{"compound": "monoclinic C₁₀H₈I₂N₂Pt", "space_group": "No. 15", "system": "at p = 1 GPa", "method": "r2SCAN+D3(BJ)-ATM", "hole eff. mass (directional harmonic avg.) [m_0]": 2.514}
{"compound": "monoclinic C₅H₈F₄N₂O", "space_group": "No. 15", "system": "biaxial ε_∥ = +0.75%, (001) plane", "method": "DD-r2SCANH", "calculated energy gap [eV]": 9.44}
{"compound": "orthorhombic intermetallic Sc₈Ru₆CoRh", "space_group": "No. 65", "system": "+1.5% uniaxial strain parallel to [010]", "method": "r2SCAN", "density of states N(E) averaged over approximately E_F ± 0.4 eV [states/eV per atom]": 0.689, "ΔE vs. the undeformed cell [meV/atom]": 2.292, "tension-positive uniaxial stress [GPa]": 3.164}
{"compound": "tetragonal InGaAlAs₃ (indium gallium aluminum arsenide)", "space_group": "No. 107", "method": "r2SCAN", "cell length a [Å]": 3.661, "c [Å]": 19.35, "volumetric mass density [g/cm3]": 5.587, "mean nearest-neighbor separation [Å]": 2.532}
{"compound": "TiTe₂ (titanium telluride)", "system": "2D slab", "method": "PBEsol", "density of states N(E) averaged over approximately E_F ± 0.2 eV [states/eV per atom]": 0.501}
{"compound": "LaErCu2Si2", "space_group": "P-3m1", "method": "HSE06", "total magnetic moment per atom [μB/atom]": 0.51}
{"compound": "trigonal CMo₃N₅Ti₃", "space_group": "No. 156", "method": "PET-OMat-S (machine-learned potential)", "E_form [eV per atom]": -0.90}
{"compound": "tetragonal Ba₄BrSbTe₂", "space_group": "No. 139", "method": "PBEsol0", "calculated energy gap [eV]": 1.81}
{"compound": "orthorhombic intermetallic MoCr₃", "space_group": "No. 63", "method": "PBEsol", "density of states N(E) averaged over approximately E_F ± 0.2 eV [states/eV per atom]": 0.769}
{"compound": "monoclinic MgAg₂MnO₄ (magnesium silver manganese oxide)", "space_group": "No. 10", "system": "biaxial ε_∥ = -0.75%, (001) plane", "method": "HSE06", "cell length a [Å]": 5.184, "b [Å]": 2.947, "c [Å]": 6.404, "volumetric mass density [g/cm3]": 6.360, "mean nearest-neighbor separation [Å]": 1.961, "d_min(Ag–first shell) [Å]": 2.077}
{"compound": "tetragonal Ba₂TiSnO₆ (barium titanium tin oxide)", "space_group": "No. 123", "system": "under +1.8% shear between [001] and [110]", "method": "PBEsol", "ΔE vs. the undeformed cell [meV/atom]": 1.464, "shear component of the stress tensor [GPa]": 1.957}
{"compound": "PdAuP2", "space_group": "P-3m1", "system": "at 2 GPa", "method": "LDA", "density of states N(E) averaged over approximately E_F ± 0.2 eV [states/eV per atom]": 0.436, "mean magnitude of the group velocity on the Fermi surface [10⁵ m/s]": 6.138}
{"compound": "hexagonal Gd2O3", "space_group": "P-3m1", "system": "+1.5% biaxial strain in the (10-10) plane", "method": "optB86b-vdW+U+SOC", "total magnetic moment per atom [μB/atom]": 2.78}
{"compound": "monoclinic ordered Cd₀.₅Zn₀.₅Te₀.₂₅S₀.₇₅", "space_group": "No. 8", "method": "LDA+U", "hole eff. mass (directional harmonic avg.) [m_0]": 0.254}
{"compound": "ZnSnP14", "space_group": "Pnma", "system": "+3% uniaxial strain along [010]", "method": "r2SCAN0", "calculated energy gap [eV]": 2.66, "experimental value": "unstrained ZnSnP14 (Pnma): band gap 1.6 eV"}
{"compound": "MgHg2Zn3Te6", "space_group": "Pmm2", "system": "at 4 GPa", "method": "HSE06", "d_max from Te to its first coordination shell [Å]": 2.759, "volume change [%]": -7.465}
{"compound": "AgCu3Al6", "space_group": "P3m1", "method": "mBEEF", "remark": "doubtful: it includes the strain energy of another functional's geometry", "E_form [eV per atom]": -0.18}
{"compound": "Au5Zn4Ge", "space_group": "P4/mmm", "system": "at 16 GPa", "method": "PBEsol", "V/N [Å^3/atom]": 14.4}
{"compound": "Nb2Cu3", "space_group": "P4/nmm", "method": "MS-PBEl", "remark": "doubtful", "reflectance (589 nm) [%]": 56.94, "n at 589 nm": 2.708, "absorption index k at 589 nm": 3.377}
{"compound": "cubic FNa₃Te", "space_group": "No. 221", "system": "biaxial ε_∥ = +1.5%, (001) plane", "method": "r2SCAN", "electron effective mass [m_0]": 0.26}
{"compound": "trigonal intermetallic NiAgAu₂In₂", "space_group": "No. 156", "method": "HSE06", "single-crystal elastic constant C33 [GPa]": 126.1, "single-crystal elastic constant C44 [GPa]": 21.49, "polycrystalline Poisson's ratio ν (Hill average)": 0.398, "polycrystalline longitudinal sound velocity [km/s]": 3.244, "transverse sound velocity v_t of the polycrystalline aggregate [km/s]": 1.337, "elastic-constant Debye temperature T_D [K]": 172.6}
{"compound": "Nb2MoO8", "space_group": "Cmm2", "system": "-2.4% uniaxial strain along [010]", "method": "MGGAC", "calculated direct band gap [eV]": 2.350}
{"compound": "CdP₂Si chalcopyrite", "system": "biaxial ε_∥ = -0.75%, (001) plane", "method": "TASK", "calculated direct band gap [eV]": 2.189, "experimental value": "unstrained CdP2Si (I-42d): smallest direct gap 2.71 eV (300 K, reflectance spectra)"}
{"compound": "tetragonal GeSb₂Te₄", "space_group": "No. 119", "method": "r2SCAN", "calculated energy gap [eV]": 0.00}
{"compound": "Sc2MnCuC", "space_group": "P4/mmm", "method": "r2SCAN", "remark": "not the ground state", "density of states N(E) averaged over approximately E_F ± 0.2 eV [states/eV per atom]": 0.472, "degree of spin polarisation around E_F [%]": 3.75, "max. atomic spin moment m_s [Bohr magnetons]": 3.117}
{"compound": "C38H40Cl6N6O2S2", "space_group": "P-1", "method": "PET-OMAD-S+D3(BJ) (machine-learned potential)", "remark": "doubtful: the cell isn't fully relaxed; without LO-TO splitting", "highest phonon wavenumber at q = 0 (without LO–TO splitting) [cm⁻¹]": 3082}
{"compound": "tetragonal intermetallic MgMn₂Rh₃", "space_group": "No. 123", "method": "LAK", "reflectance (589 nm) [%]": 54.33, "n at 589 nm": 2.581, "absorption index k at 589 nm": 3.127, "n at 193 nm": 0.930, "absorption index k at 193 nm": 2.110}
{"compound": "CrCo", "space_group": "Pnma", "method": "WC", "density of states N(E) averaged over approximately E_F ± 0.2 eV [states/eV per atom]": 1.173}
{"compound": "orthorhombic ordered CrTa₀.₅Nb₀.₅C₂", "space_group": "No. 74", "system": "Imma-ordered, unlike-pair fraction 62%", "method": "HSE06", "remark": "not the ground state", "density of states N(E) averaged over approximately E_F ± 0.4 eV [states/eV per atom]": 0.160, "degree of spin polarisation around E_F [%]": 7.87, "max. atomic spin moment m_s [Bohr magnetons]": 2.558}
{"compound": "orthorhombic CdHg₂S₂Se", "space_group": "No. 36", "system": "at p = 3 GPa", "method": "HSE06", "calculated energy gap [eV]": 0.91}
{"compound": "rhombohedral ZnInBiTe (zinc indium bismuth telluride)", "space_group": "No. 160", "method": "r2SCAN", "E_form [eV per atom]": -0.25}
{"compound": "chalcopyrite As₂SiZn", "method": "B3LYP", "calculated energy gap [eV]": 2.28, "experimental value": "band gap 1.7 eV"}